Simulation summary

Task: estimate the r2SCAN+D3(BJ) result for CTe₂ (carbon ditelluride) (P4₂/mnm).
Answer: me* 0.65 mₑ

Task: estimate the r2SCAN+D4 result for C12H8N2O4 (P-1) (at 1 GPa).
Answer: me* 0.94 mₑ

Task: estimate the TASK result for α-rhombohedral elemental boron (-0.8% uniaxial deformation along [112̄0]).
Answer: me* 0.54 mₑ
Measurements on unstrained B (β-rhombohedral, R-3m) find an electron mass of 4.5 m_e.

Task: estimate the mBJ result for Sr₂MgSO₆ (Fm3̄m).
Answer: me* 0.50 mₑ

Q: What does PBEsol+D3 give for N (P63/mmc)?
A: The me* is 1.78 mₑ.

Q: What does DFT (r2SCAN) give for Ruddlesden-Popper distrontium stannate (I4/mmm) (at a pressure of 1.5 GPa)?
A: The me* is 0.37 mₑ.

Q: What does DFT (r2SCAN) give for Zn2AlPN4 (I-4)?
A: The me* is 0.35 mₑ.

Q: What does rVV10 give for GeH3BrClF (Pnma)?
A: The me* is 1.98 mₑ.

Task: estimate the rVV10 result for CSe₂ (carbon diselenide) (P4₂/mnm) (at a pressure of 2 GPa).
Answer: me* 0.63 mₑ

Q: What does hybrid DFT (HSE06) give for alpha-gallium sesquioxide (R3̄c)?
A: The me* is 0.25 mₑ.
Experimentally, Ga2O3 (alpha (corundum, rhombohedral), R-3c) has an electron mass of 0.316 m_e (film, along c, infrared ellipsometry).

Task: estimate the r2SCAN+rVV10 result for As₂Se₃ (diarsenic triselenide) (Pnma).
Answer: me* 0.29 mₑ
When As2Se3 (phase not stated) is measured, the electron mass is 0.36 m_e.

Task: estimate the DFT (PBEsol) result for Ge₂SnSiO₈ (Pmmm) (+1% uniaxial deformation along [001]).
Answer: me* 0.24 mₑ